{"compound": "CaCN2", "space_group": "R-3m", "method": "DD-r²SCANH", "theoretical Eg [eV]": 6.2}
{"compound": "ordered Hf₀.₅Zr₀.₅Au₂", "space_group": "No. 123", "system": "non-spin-polarized", "method": "r²SCAN", "theoretical Eg [eV]": 0.0}
{"compound": "Ni₂Zr₃S₆", "space_group": "No. 157", "method": "r²SCAN+rVV10", "theoretical Eg [eV]": 0.2}
{"compound": "ThIr₂CdBi₂", "space_group": "No. 115", "method": "r²SCAN+rVV10", "theoretical Eg [eV]": 0.0}
{"compound": "La₂Hf₂O₅S₂", "space_group": "No. 139", "method": "DD-r²SCANH with spin-orbit coupling", "theoretical Eg [eV]": 3.9}
{"compound": "ZnBe₃₁O₃₂", "space_group": "No. 215", "method": "HSE06", "theoretical Eg [eV]": 8.5}
{"compound": "CsIn(SeO3)Br2", "space_group": "P-1", "method": "HSE06", "theoretical Eg [eV]": 4.6}
{"compound": "YCu₃O₃", "space_group": "No. 204", "method": "r²SCAN+U", "theoretical Eg [eV]": 1.8}
{"compound": "ThFe₂P₂", "space_group": "No. 154", "method": "HSE06", "theoretical Eg [eV]": 0.0}
{"compound": "stannite-type Cu₂CdSiTe₄", "method": "r²SCAN+rVV10", "theoretical Eg [eV]": 0.8}
{"compound": "TlBiTe₂", "space_group": "No. 166", "method": "HSE06", "remark": "without spin-orbit coupling", "theoretical Eg [eV]": 0.7}
{"compound": "Mg₇Sn₂Bi₂", "space_group": "No. 166", "method": "HSE06", "remark": "without spin-orbit coupling", "theoretical Eg [eV]": 0.2}
{"compound": "BaSrTh₂V₄O₁₂", "space_group": "No. 6", "method": "r²SCAN", "theoretical Eg [eV]": 0.6}
{"compound": "Sb₂Se₂S", "space_group": "No. 62", "expt.": "Sb2Se2S (alloy, Pnma): band gap 1.25 eV (nanostructure, optical absorption)", "method": "HSE06", "theoretical Eg [eV]": 1.6}
{"compound": "Zr2SiN4", "space_group": "Fd-3m", "method": "r²SCAN", "theoretical Eg [eV]": 0.0}
{"compound": "rhombohedral BiI₃", "space_group": "No. 148", "expt.": "band gap 1.67 eV", "method": "HSE06", "theoretical Eg [eV]": 3.1}
{"compound": "AgMgBeAlTe₄", "space_group": "No. 82", "method": "r²SCAN+rVV10", "theoretical Eg [eV]": 2.4}
{"compound": "Y₂BiS", "space_group": "No. 166", "method": "r²SCAN", "theoretical Eg [eV]": 0.0}
{"compound": "Rb₈Ge₄Sb₄O₃S₁₃I₄", "space_group": "No. 1", "method": "HSE06", "theoretical Eg [eV]": 1.0}
{"compound": "Cs₂TeSe₂", "space_group": "No. 36", "method": "r²SCAN+rVV10", "theoretical Eg [eV]": 1.1}
{"compound": "Zr₂TiGeO₈", "space_group": "No. 82", "method": "r²SCAN+rVV10", "theoretical Eg [eV]": 3.6}
{"compound": "Rb3Zn4As4I", "space_group": "P4/mmm", "method": "r²SCAN", "theoretical Eg [eV]": 0.0}
{"compound": "Cs₄Mg₃Br₂Cl₈", "space_group": "No. 64", "method": "HSE06", "theoretical Eg [eV]": 6.0}
{"compound": "W₂SiS₆", "space_group": "No. 164", "method": "r²SCAN+rVV10", "theoretical Eg [eV]": 0.6}
{"compound": "Ta₂Ru₄ZnSn", "space_group": "No. 141", "method": "HSE06", "theoretical Eg [eV]": 0.3}
{"compound": "(PH₄)Cl·3HF", "space_group": "No. 1", "method": "HSE06", "theoretical Eg [eV]": 7.1}
{"compound": "Mg2Be2Al2Te7", "space_group": "C2", "method": "r²SCAN", "theoretical Eg [eV]": 2.4}
{"compound": "NaScTi₂O₆", "space_group": "No. 26", "method": "PBE0", "theoretical Eg [eV]": 5.3}
{"compound": "LaCu2O4", "space_group": "C2/m", "method": "r²SCAN+U", "theoretical Eg [eV]": 0.7}
{"compound": "C₃H₅NS₂", "space_group": "No. 2", "method": "HSE06", "theoretical Eg [eV]": 3.8}
{"compound": "TiFeIrGa", "space_group": "No. 216", "method": "HSE06", "theoretical Eg [eV]": 0.9}
{"compound": "GeO₂", "space_group": "No. 60", "expt.": "GeO2 (rutile, P42/mnm): band gap 4.6 eV (single crystal, spectroscopic ellipsometry)", "method": "an optimally tuned hybrid with spin-orbit coupling", "theoretical Eg [eV]": 4.9}